{"formula": "cubic Ge3N4", "sg": "I-43d", "case": "neutral interstitial germanium, 28-atom supercell, Ge-rich conditions", "xc": "PBEsol+D3", "remark": "doubtful: it includes the strain energy of another functional's geometry", "formation energy [eV]": 7.21}
{"formula": "tetragonal ordered InAs0.5P0.5", "sg": "P-4m2", "xc": "r2SCAN0", "remark": "doubtful: it includes the strain energy of another functional's geometry", "energy of mixing ΔE_mix (reference states: InAs and InP, both in space group F-43m) [meV per atom]": 5.238}
{"formula": "CaSi2Zr", "case": "film, in (010) orientation,, ~8 Å thick, indexed on the ordered crystal's axes, outermost Ca replaced by La", "xc": "GGA-PBE", "remark": "doubtful", "DOS at EF [states/eV per atom]": 0.882}
{"formula": "orthorhombic Na2O4Se", "sg": "Fddd", "case": "(010) surface plane, slab thickness = 7.8 Å", "xc": "MACE-MPA-0+D3(BJ) (machine-learned potential)", "surface formation energy [J/m²]": 0.69}
{"formula": "Ga3Pt2", "case": "film, in (0001) orientation,, t ≈ 10 Å, outermost Ga atoms replaced with Ge", "xc": "RPBE", "vacuum work function [eV]": 4.33}
{"formula": "tetragonal ordered Si2.5Ge0.5N4", "sg": "I-4", "xc": "PET-OMat-S+D3(BJ) (machine-learned potential)", "V/N [Å³ per atom]": 9.9}
{"formula": "rhombohedral Al4In3O12Y", "sg": "R3", "xc": "GGA-PBEsol", "V/N [Å³ per atom]": 10.8}
{"formula": "monoclinic P2W", "sg": "C2/m", "case": "(100) surface plane, slab thickness = 3.7 Å", "xc": "GGA-PBE", "surface formation energy [J/m²]": 1.48}
{"formula": "monoclinic ordered W0.5Mo0.5O3", "sg": "Pm", "case": "2D sheet, number of layers: 2", "xc": "r²SCAN", "remark": "doubtful", "electron affinity (EA) [eV]": 7.09}
{"formula": "cubic Br3CsPb", "sg": "Pm-3m", "xc": "GGA-PBEsol", "V/N [Å³ per atom]": 40.4, "measured": "volume = 40.45 Å³/atom (diffraction)"}
{"formula": "antifluorite Na2O", "case": "(111) surface plane, slab thickness = 19.2 Å", "xc": "GGA-PBE", "surface formation energy [J/m²]": 0.38}
{"formula": "wurtzite CdTe", "xc": "GGA-PBE", "formation energy from the elements [eV/atom]": -0.46, "measured": "CdTe (F-43m): formation enthalpy = -101 kJ/mol, or -0.5234 eV/atom (metal solution calorimetry)"}
{"formula": "Th2S3-type O3Ti2", "case": "(100) surface plane, slab thickness = 11.7 Å", "xc": "GGA-PBEsol", "average nearest-neighbor distance [Å]": 1.980, "extent of the slab's atomic coordinates along the surface normal [Å]": 11.87, "min. internuclear distance [Å]": 1.840}
{"formula": "orthorhombic BFe", "sg": "Pnma", "case": "(001) surface plane, slab thickness = 7.9 Å", "xc": "optB88-vdW", "net magnetic moment μ [μB per atom]": 0.81}
{"formula": "2H-GaS", "case": "2D sheet, number of layers: 4", "xc": "PBEsol+D3", "electron affinity (EA) [eV]": 3.94}
{"formula": "ordered Hf0.5Ti0.5S2", "case": "neutral hafnium-on-titanium antisite defect in a sheet, 36-atom supercell, referenced to the pure elements", "xc": "PET-OMat-S (machine-learned potential)", "formation energy [eV]": -0.91}
{"formula": "cuprite Cu2O", "case": "neutral copper-site vacancy, cell size N_atoms = 24", "xc": "GGA-PBE", "calculated E_LUMO − E_HOMO [eV]": 0.000}
{"formula": "WMoS2Se2", "sg": "Cm", "case": "sheet, 2 layers", "xc": "HSE06@PBE", "remark": "doubtful", "electron affinity (EA) [eV]": 3.26}
{"formula": "GaAlAsSb", "sg": "P3m1", "case": "(11-20) surface, 8.4 Å film", "xc": "r²SCAN", "electron affinity (EA) [eV]": 3.87}
{"formula": "tetragonal O4TiV", "sg": "I-4m2", "case": "(100) surface plane, slab thickness = 7.5 Å", "xc": "SevenNet-l3i5 (machine-learned potential)", "surface formation energy [J/m²]": 0.55}
{"formula": "orthorhombic Se2Sn3Te", "sg": "Immm", "case": "neutral tin-site vacancy (site 2 of 2), cell size N_atoms = 30", "xc": "r²SCAN", "calculated E_LUMO − E_HOMO [eV]": 0.000}
{"formula": "monoclinic ordered Ta0.5Nb0.5N", "sg": "Pm", "case": "neutral tantalum-site vacancy (site 3 of 3), 24-atom supercell, referenced to the pure elements", "xc": "revTPSS", "remark": "doubtful: it includes the strain energy of another functional's geometry", "formation energy [eV]": 4.73}
{"formula": "orthorhombic BrHfN", "sg": "Pmmn", "case": "2D sheet, number of layers: 2", "xc": "PBE+D3(BJ)", "electron affinity (EA) [eV]": 3.96}
{"formula": "HfZrN2", "sg": "P-6m2", "case": "neutral Zr vacancy, 36-atom cell, from the pure elements", "xc": "PET-MAD-S 1.6 (machine-learned potential)", "formation energy [eV]": 3.95}
{"formula": "Pt", "case": "(001) surface plane, slab thickness = 13.7 Å", "xc": "GGA-PBEsol", "electronic DOS in a window of about ±0.2 eV centered on the Fermi energy [states/eV per atom]": 1.890}
{"formula": "orthorhombic AlW3", "sg": "Immm", "xc": "r²SCAN", "V/N [Å³ per atom]": 15.6}
{"formula": "rhombohedral CsFLaN", "sg": "R3m", "case": "(11-20) surface plane, slab thickness = 7.7 Å", "xc": "RPBE", "remark": "doubtful", "calculated direct band gap [eV]": 1.285}
{"formula": "3C-SiC", "sg": "F-43m", "case": "(110) surface, 6.2 Å film, hydrogen-capped", "xc": "HSE06@PBE", "calculated direct band gap [eV]": 3.433, "measured": "bulk SiC (cubic, F-43m): smallest direct gap = 6.0 eV (300 K)"}
{"formula": "trigonal AuCuSn2", "sg": "P-3m1", "case": "(11-20) surface plane, slab thickness = 6.3 Å", "xc": "GGA-PBEsol", "vacuum work function [eV]": 4.45}
{"formula": "MoP", "sg": "P-6m2", "case": "(11-20) surface, 8.0 Å film", "xc": "GGA-PBEsol", "vacuum work function [eV]": 4.60}
{"formula": "rhombohedral ordered Cd0.2Zn0.8S", "sg": "R3m", "xc": "PET-OMat-S+D3(BJ) (machine-learned potential)", "formation energy from the elements [eV/atom]": -0.82}
{"formula": "monoclinic ordered In0.375Ga0.375Al0.25As", "sg": "Pm", "xc": "GGA-PBEsol", "energy of mixing ΔE_mix (reference states: Ga3AlAs4 and In3AlAs4, both in space group Pm) [meV per atom]": 7.399}